DFT results

At the PET-MAD-S 1.6 (machine-learned potential) level, PbNi2Co2Ge (P3m1, trigonal) (at a pressure of 5 GPa) shows a mean atomic volume of 12.8 A^3/atom.
According to PBE+D3(BJ), HgNSe3 (C2/m, monoclinic) has a mean atomic volume of 21.4 A^3/atom.
According to GGA-PBEsol, ordered Si0.5Ge0.5 (R-3m, rhombohedral) (-0.75% isotropic strain within the (0001) plane) has a mean atomic volume of 21.2 A^3/atom.
At the r²SCAN level, ordered ScGa0.5Al0.5O3 (P-6m2, hexagonal) (-3.6% isotropic strain within the (0001) plane) shows a mean atomic volume of 10.3 A^3/atom.
At the MACE-MPA-0 (machine-learned potential) level, Zr2PbBaO6 (Pmm2, orthorhombic) (under uniaxial strain of +1.6% in the [001] direction) shows a mean atomic volume of 15.5 A^3/atom.
According to GGA-PBEsol, WZrN2 (P4/mmm, tetragonal) (at a pressure of 1.5 GPa) has a mean atomic volume of 10.7 A^3/atom.
According to r²SCAN, VTi3Si8 (Amm2, orthorhombic) (-2.4% isotropic strain within the (001) plane) has a mean atomic volume of 13.4 A^3/atom.
At the LDA level, ZnPbS2 (P-6m2, hexagonal) shows a mean atomic volume of 26.1 A^3/atom.
At the MACE-MPA-0 (machine-learned potential) level, AsSi2TaO8 (I-4m2) shows a mean atomic volume of 10.9 A^3/atom.
Measurements on unstrained FeN (F-43m) find a volume of 9.99 Å³/atom (diffraction). According to PET-MAD-S 1.6 (machine-learned potential), zinc-blende FeN (F-43m) (+2.4% biaxial strain in the (001) plane) has a mean atomic volume of 9.4 A^3/atom.
When unstrained TiBaO3 (P4mm) is measured, the volume is 12.86 Å³/atom (diffraction). At the SevenNet-0 (machine-learned potential) level, tetragonal TiBaO3 (under uniaxial strain of -2% in the [001] direction) shows a mean atomic volume of 13.4 A^3/atom.
According to PBE+D3(BJ), W3NbSSe7 (P3m1, trigonal) (under uniaxial strain of -1% in the [1-100] direction) has a mean atomic volume of 19.7 A^3/atom.
At the GGA-PBEsol level, Ga5P3As2 (R3m) shows a mean atomic volume of 21.1 A^3/atom.
At the PET-OMAD-S+D3(BJ) (machine-learned potential) level, HfMoO5 (Pm) (+3% uniaxial strain along [100]) shows a mean atomic volume of 13.4 A^3/atom.
According to r²SCAN, TiZrHfS6 (P3m1, trigonal) has a mean atomic volume of 18.5 A^3/atom.
At the Stillinger-Weber (force field) level, Cd2HgZnS4 (P3m1) (P3m1 order with 30% unlike pairs) shows a mean atomic volume of 23.5 A^3/atom.